DFT results

monoclinic La2Fe2Al2C (C2/m) was studied in HSE06, where its volume equals 19 Å³/atom. Within PBEsol+D3(BJ)+U, rhombohedral SrZnO2 (R-3m) (pressure: 3 GPa) is found to have a volume of 17 Å³/atom. Experimentally, SrZnO2 (Pnma) at ambient pressure has a volume of 13.90 Å³/atom (diffraction). trigonal BTe (P-3m1) was studied in rev-vdW-DF2, where its volume equals 21 Å³/atom. Within r2SCAN+D4+SOC, monoclinic Cu2AlGaCl8 (C2) (remark: doubtful: it relaxed to a cell whose proportions differ from the given one's by over 8%) is found to have a volume of 24 Å³/atom. Within HSE06, FeSn2 (P4/mmm) is found to have a volume of 21 Å³/atom. Experimentally, FeSn2 (I4/mcm) has a volume of 18.97 Å³/atom (diffraction). Within r2SCAN+rVV10, tetragonal K2FeGeTe4 (I-42m) is found to have a volume of 32 Å³/atom. pyrite-type CdO2 was studied in PET-MAD-S 1.6 (machine-learned potential), where its volume equals 12 Å³/atom. B3 BeTe (+2.4% isotropic strain within the (110) plane) was studied in WC, where its volume equals 23 Å³/atom. Within SevenNet-0 (machine-learned potential), orthorhombic Pb2AlTaO6 (Pmm2) is found to have a volume of 13 Å³/atom. monoclinic TaGaB (P21/m) was studied in SG4, where its volume equals 12 Å³/atom. Within r²SCAN, rhombohedral CdHfO3 (R-3) (+2.4% isotropic strain within the (10-10) plane) is found to have a volume of 13 Å³/atom. rhombohedral La2Ru3Mn (R-3m) was studied in GGA-PBEsol, where its volume equals 18 Å³/atom. Sc3Ni2Zn (P4/mmm) was studied in r²SCAN, where its volume equals 17 Å³/atom. Within HSE06, Ga4AlBN2As4 (Cm) is found to have a volume of 17 Å³/atom. Within PET-OMat-S (machine-learned potential), monoclinic CdGeAsSb (Cc) is found to have a volume of 29 Å³/atom. monoclinic KTl2InBr4 (P2/m) was studied in PET-OMat-S (machine-learned potential), where its volume equals 38 Å³/atom. Within LDA, monoclinic KNaHOCl (Pm) is found to have a volume of 16 Å³/atom. Within HSE06, rhombohedral LaNiZnAl (R3m) is found to have a volume of 20 Å³/atom. Within GGA-PBEsol, BiPO4 (Cmcm) (at 4 GPa) is found to have a volume of 13 Å³/atom. When BiPO4 (P21/m) at ambient pressure is measured, the volume is 13.44 Å³/atom (diffraction). coesite (SiO2) (+1.2% isotropic strain within the (100) plane) was studied in PET-OMAD-S (machine-learned potential), where its volume equals 12 Å³/atom. In the lab, unstrained SiO2 (C2/c) shows a volume of 11.38 Å³/atom (diffraction). Within r2SCAN+rVV10, monoclinic AlBN2 (Pm) (+3.6% isotropic strain within the (100) plane) is found to have a volume of 10 Å³/atom. tetragonal Zn5Se4Te (I-4m2) (-1% isotropic strain within the (100) plane) was studied in r2SCAN+D4, where its volume equals 23 Å³/atom. Within PET-MAD-S 1.6 (machine-learned potential), trigonal Ga2Al2PN3 (P3m1) is found to have a volume of 13 Å³/atom. Within r²SCAN, La4Ti3O12 (R-3) (+1.5% biaxial strain in the (0001) plane) is found to have a volume of 13 Å³/atom. In the lab, unstrained La4Ti3O12 (R-3) shows a volume of 12.33 Å³/atom (diffraction). Within optB88-vdW, Co3CuAl2 (P4mm) (-1.5% biaxial strain in the (001) plane) is found to have a volume of 12 Å³/atom. monoclinic MgCdHgTe3 (Cm) was studied in PET-OMAD-S (machine-learned potential), where its volume equals 34 Å³/atom. Within r²SCAN, monoclinic Pb6Se2S3 (C2) is found to have a volume of 29 Å³/atom. hexagonal Ga2O3 (P63/mmc) was studied in GGA-PBEsol, where its volume equals 10 Å³/atom. When Ga2O3 (C2/m) is measured, the volume is 10.44 Å³/atom (273 K, diffraction). Within MS1, Ba4SbTe2I (I4/mmm) is found to have a volume of 45 Å³/atom. Within r2SCAN+rVV10, cubic AgSnSb (F-43m) is found to have a volume of 26 Å³/atom. Within GGA-PBEsol, rhombohedral B6P (R-3m) is found to have a volume of 9 Å³/atom. Within HSE06, orthorhombic ScInZr2C4 (Cmmm) is found to have a volume of 13 Å³/atom.